Simulation summary

CsTi4AsO2Te2 (space group P4/mmm) by r2SCAN meta-GGA -> volume 20.8 Å³ per atom
CALYO (space group Cmcm) by r2SCAN meta-GGA -> volume 11.2 Å³ per atom
BaLuYSn2Se (space group I-4m2) by r2SCAN+rVV10 -> volume 29.1 Å³ per atom
LiAlGeSiN4 (space group I-4) by r2SCAN meta-GGA -> volume 10.1 Å³ per atom
Rb3LiZn2Mo4O16 (space group I-42d) by r2SCAN meta-GGA -> volume 16.1 Å³ per atom
rocksalt chromium nitride (space group Fm-3m) by r2SCAN meta-GGA -> volume 8.9 Å³ per atom [experiment: volume 8.92 Å³/atom (diffraction)]
tantalum disulfide (space group P-62c) by r2SCAN+rVV10 -> volume 20.3 Å³ per atom [experiment: TaS2 (Fmm2): volume 35.06 Å³/atom (diffraction)]
tantalum nickel telluride TaNiTe2 (space group Pmna) by r2SCAN meta-GGA -> volume 23.7 Å³ per atom
α-lithium oxide by r2SCAN meta-GGA -> volume 8.0 Å³ per atom [experiment: volume 8.19 Å³/atom (diffraction)]
mercury cadmium zinc telluride HgCdZn2Te4 (space group I-4) by r2SCAN+rVV10 -> volume 31.2 Å³ per atom
NaInSi2O6 clinopyroxene, non-spin-polarized by r2SCAN meta-GGA -> volume 11.7 Å³ per atom [experiment: NaInSi2O6 (C2/c): volume 11.59 Å³/atom (diffraction)]
potassium sulfide KS9 (space group C2) by r2SCAN+rVV10 -> volume 26.4 Å³ per atom
yttrium nickel antimonide Y3NiSb3 (space group P-3m1) by r2SCAN meta-GGA -> volume 26.1 Å³ per atom
titanium copper arsenide TiCu2As2 (space group P-3m1) by r2SCAN+rVV10 -> volume 15.7 Å³ per atom
Hf2ZrNbMoC5 (space group P63mc) by r2SCAN meta-GGA -> volume 11.8 Å³ per atom
potassium selenide KSe2 (space group I4/mcm) by r2SCAN+rVV10 -> volume 30.3 Å³ per atom
lutetium pyrosilicate (space group P-1) by r2SCAN meta-GGA -> volume 11.5 Å³ per atom [experiment: Lu2Si2O7 (C2/m): volume 12.51 Å³/atom (293 K, diffraction)]
L21 Pd2TiSn by r2SCAN meta-GGA -> volume 16.6 Å³ per atom
ZnBeAlPN4 (space group Pna21) by r2SCAN meta-GGA -> volume 9.4 Å³ per atom
calcium bismuth sulfide Ca7Bi2S10 (space group C2/m), non-spin-polarized by r2SCAN+rVV10 -> volume 24.2 Å³ per atom
Y4Ta12O35S (space group Pm) by r2SCANh -> volume 12.4 Å³ per atom
rubidium lanthanum copper oxide RbLa7Cu16O32 (space group P2) by r2SCAN+U -> volume 12.2 Å³ per atom
KAlSe2 (space group I4/mcm) by r2SCAN meta-GGA -> volume 26.2 Å³ per atom
Ba4CuAsS3 (space group P63/mmc) by r2SCAN meta-GGA -> volume 30.4 Å³ per atom